| Crystal | Symmetry | Case | Method | Remark | Magnetic moment [μB per atom] | lab value |
|---|---|---|---|---|---|---|
| PdCo3Nb2 | C2 | - | PBEsol+SOC | - | 0.34 | - |
| CrAu2O2 | P-3m1 | +1% biaxial strain parallel to (0001) | AM05 | doubtful: the k-mesh, or the interpolation on it, may be too coarse | 0.54 | - |
| CoFe2 | I4/mmm | P = 8 GPa | HSE | - | 2.58 | - |
| Ga2Cu3Dy | P6/mmm | - | LDA+U | doubtful: the cells may be in different spin or electronic states, so their differences needn't come from the stated change | 0.73 | - |
| SrMoF6 | I4/m | +2% uniaxial strain along [110], other dimensions held | HSE | - | 0.25 | - |
| vanadium(IV) selenide | R-3m | - | DFT-LDA | - | 0.00 | - |
| PbFeCo2 | Fm-3m | - | v2-sregTM | - | 1.49 | - |
| Cd2MnS3 | P63mc | +3% biaxial strain in the (11-20) plane, other dimensions held | WC | not the ground state | 0.83 | - |
| AlCo2Fe2 | R-3m | - | PBEsol+SOC | - | 1.55 | - |
| V2MoS6 | R-3 | at the lattice parameters of MoSn2S6 | rVV10+SOC | - | 0.44 | - |
| HfCrAs2 | P-3m1 | -2% biaxial strain parallel to (0001) | GGA-PBEsol | - | 0.00 | - |
| Sm2BaO3 | P-3m1 | - | DFT-LDA | - | 1.90 | - |
| Ni2AlCo3 | P3m1 | - | DFT-LDA | - | 0.85 | - |
| NiY2GeO6 | R-3 | - | PBEsol+U | - | 0.20 | - |
| FeMn2CrTi2 | C2/m | - | rVV10 | doubtful | 0.44 | - |
| SnVS3Te | P3m1 | - | r2SCAN+D3(BJ)+SOC | - | 0.22 | - |
| B2 MnNi | - | -1.6% uniaxial deformation along [110] | HSE | - | 2.50 | - |
| CoGa2Se4 | I-42m | -1.5% biaxial strain in the (001) plane | TASK | - | 0.00 | - |
| InCo3N | Pm-3m | - | r2SCAN+SOC | - | 0.65 | - |
| NiCoRuW | Pmmm | +1% biaxial strain parallel to (001) | r²SCAN | - | 0.30 | - |
| AlCo2La | R-3m | at the lattice parameters of LaPd2Al | AM05+SOC | - | 0.38 | - |
| gamma′-trinickel aluminide | Pm-3m | +1.6% biaxial strain parallel to (001) | r²SCAN | - | 0.22 | unstrained Ni3Al (L12, Pm-3m): saturation moment per atom 0.0575 μB |
| ilmenite NiTiO3 | R-3 | -1% uniaxial strain along [0001] | PBEsol+U | not the ground state | 0.40 | unstrained NiTiO3 (R-3): saturation moment per atom 0.446 μB (in a saturating field, 1.5 K, pulsed-field magnetisation) |
| Ni3Ba2S5 | Cmmm | - | optB88-vdW | - | 0.14 | - |